Calculated properties

[r²SCANh] GaPd2 [Pnma, No. 62]: average volume per atom = 14.5 Å³/atom; vs experiment: volume = 14.54 Å³/atom (diffraction)